PBEsol gives an Au$_{8}$In$_{2}$Ge(001) slab (space group No. 71) (film 17.7 angstroms in thickness) an electronic density of states near the Fermi level (within about 0.2 eV) of 0.346 states/eV per atom.
r2SCAN gives SrCa$_{3}$Zr$_{4}$O$_{12}$ (space group No. 111) (remark: doubtful) an orientationally averaged effective hole mass (harmonic average) of 0.870 m_e.
PET-OMat-S (machine-learned potential) gives LaIrAl (space group P-62m) a softest optical mode frequency at q = 0 (negative if unstable) of 66.83 1/cm.
r2SCAN+SOC predicts that TaVMoC2 (space group R3m) has a formation enthalpy of -0.47 eV per atom.
rVV10 gives a 2D form of SbBO$_{3}$ (space group No. 2) (4L) a cleavage energy E$_{cl}$ of 0.51 J/m^2.
PBEsol gives Mg substituting for Cu (site 2 of 3) in CoNi3Cu4 (space group P4mm) (1 in 16) an electronic density of states near the Fermi level (within about 0.4 eV) of 0.871 states/eV per atom, a near-E$_{F}$ spin polarization of -53.78 %, a M$_{tot}$ per cell of 12.3 Bohr magnetons and a maximum site-projected spin moment of 1.649 Bohr magnetons.
r2SCAN gives a Hf$_{3}$TaRh$_{2}$(110) slab (space group No. 123) (film 4.6 angstroms in thickness) a mean nearest-neighbour distance of 2.655 angstrom, a film thickness measured between the outermost atomic centers of 2.423 angstrom and a shortest interatomic contact of 2.633 angstrom.
r2SCAN gives neutral V$_\text{C}$ (site 5 of 5) in HfTi$_{3}$CrC$_{5}$ (space group No. 160) (40-atom host supercell) an average nearest-neighbor outward relaxation at the defect site of 0.102 angstrom and a largest displacement magnitude among host-lattice atoms of 0.116 angstrom.
r2SCAN+D4 predicts that In$_{2}$Al$_{3}$P$_{2}$As$_{3}$ (space group No. 44) has a CBM effective mass of 0.38 m_e.
PBEsol gives S substituting for O (site 1 of 3) in Rb2NaMnO4 (space group P21/m) (1 in 16) a substitution energy of 1.94 eV.
HISS gives a Ti$_{2}$V$_{2}$GaS$_{8}$(110) slab (space group No. 44) (film 14.5 angstroms in thickness) a magnetic moment per atom of 0.38 μB/atom.
r2SCAN gives S substituting for Cl in Rb3LaCl6 (space group R-3) (1 in 18) a M$_{tot}$ per cell of 1 Bohr magnetons and a maximum site-projected spin moment of 0.785 Bohr magnetons.
HSE06 predicts that W$_\text{Cr}$ in V$_{4}$CrMn$_{3}$ (space group No. 123) (substituted fraction x = 1/4) has a substitution energy of -0.27 eV.
PBEsol predicts that Re$_\text{Ni}$ in L12 MnNi$_{3}$ (substituted fraction x = 1/24) (remark: doubtful) has a substitution energy of 0.27 eV.
r2SCAN+SOC gives In substituting for Pt in L12 Pt3Sn (space group Pm-3m) (1 in 24) an electronic density of states near the Fermi level (within about 0.4 eV) of 0.348 states/eV per atom.
vdW-DF2 predicts that MgNi$_{2}$O$_{4}$ (space group No. 12) (remark: doubtful: the average over energy may be far from the value at the Fermi level itself, and can even change the other way) has an electronic density of states near the Fermi level (within about 0.4 eV) of 0.355 states/eV per atom.
vdW-DF-cx gives a TiVC(110) slab (space group No. 109) (film 8.5 angstroms in thickness) an E$_{vac}$ − E$_{F}$ of 3.88 eV.
AM05 predicts that CdHg4Te5 (space group I-4) has a theoretical energy gap between occupied and unoccupied states of 0.000 eV.
rMS-RPBEl gives Cs$_{3}$Au$_{2}$I (space group No. 123) a theoretical largest energy gap near the Fermi level of 2.015 eV and a theoretical energy gap between occupied and unoccupied states of 2.015 eV.
r2SCAN gives a TaRhGe(010) slab (space group No. 62) (film 3.8 angstroms in thickness) a theoretical band-gap energy of 0.00 eV.
PBEsol gives SrPdNiAl5 (space group Imm2) a Debye temperature from elastic constants of 425.1 K.
PBEsol gives Sb$_\text{Cd}$ in CdCr$_{2}$S$_{4}$ (space group No. 141) (substituted fraction x = 1/4) (remark: doubtful: the moment doesn't fit the electron count, so bands are partly filled on this k-mesh) a M$_{tot}$ per cell of 23.55 Bohr magnetons and a maximum site-projected spin moment of 2.838 Bohr magnetons.
r2SCAN+SOC predicts that Sb substituting for Si (site 4 of 4) in Sn4Si4CGe7 (space group P1) (1 in 8) has a substitution energy of 0.75 eV.
PBEsol gives ScAl$_{3}$As$_{4}$S$_{16}$ (space group No. 82) (remark: doubtful: the cell is unstable against strain in DFT) a single-crystal elastic constant C11 of 13.14 GPa, a single-crystal elastic constant C12 of 22.69 GPa, a single-crystal elastic constant C13 of 17.51 GPa, a single-crystal elastic constant C33 of 27.77 GPa and a single-crystal elastic constant C44 of 14.97 GPa.
HSE06+D3(BJ) gives a 2D form of Mo$_{3}$S$_{2}$Se$_{4}$ (space group No. 8) (layer number N = 1) a CBM effective mass of 0.43 m_e.
HSE06 gives neutral v$_\text{V}$ (site 1 of 2) in V$_{3}$Mo$_{5}$N$_{8}$ (space group No. 10) (32-atom host supercell) an electronic density of states near the Fermi level (within about 0.4 eV) of 0.207 states/eV per atom, a near-E$_{F}$ spin polarization of -7.40 %, a M$_{tot}$ per cell of 0.422 Bohr magnetons and a maximum site-projected spin moment of 1.713 Bohr magnetons.
r2SCAN gives a Rb$_{2}$VF$_{2}$Br$_{4}$(100) slab (space group No. 139) (film 11.2 angstroms in thickness) a magnetic moment per atom of 0.11 μB/atom.
PBEsol predicts that a neutral Zr vacancy (site 1 of 2) in ZrS2 (space group C2/m) (36-atom cell, S-rich) has a ΔE$_{f}$ of 2.97 eV.
vdW-DF3-opt2 predicts that S$_\text{Se}$ in Zn$_{3}$Se$_{2}$Te (space group No. 119) (substituted fraction x = 1/10) (remark: doubtful: it includes the strain energy of another functional's geometry) has a substitution energy of -0.34 eV.
PBEsol predicts that NiTi$_{2}$O$_{5}$ (space group No. 63) has an orientationally averaged effective hole mass (harmonic average) of 1.252 m_e, a Voigt–Reuss–Hill shear modulus of 66.88 GPa, an isotropic Young's modulus in the Voigt–Reuss–Hill (VRH) scheme of 178.9 GPa, a maximum site-projected spin moment of 1.509 Bohr magnetons, a ν$_{H}$ of 0.338 and a polycrystalline longitudinal sound velocity of 7.875 km/s.
BEEF-vdW predicts that the (100) surface of PbSbO2I (space group Cmcm) (8.6 Å film) has a theoretical band-gap energy of 1.41 eV. Experiment gives bulk PbSbO2I (alloy, I4/mmm) a band gap of 2.48 eV (UV/Vis diffuse reflectance).
PBEsol gives an orthorhombic DyAlO$_{3}$(001) slab (film 10.3 angstroms in thickness) (remark: doubtful) a magnetic moment per atom of 0.50 μB/atom.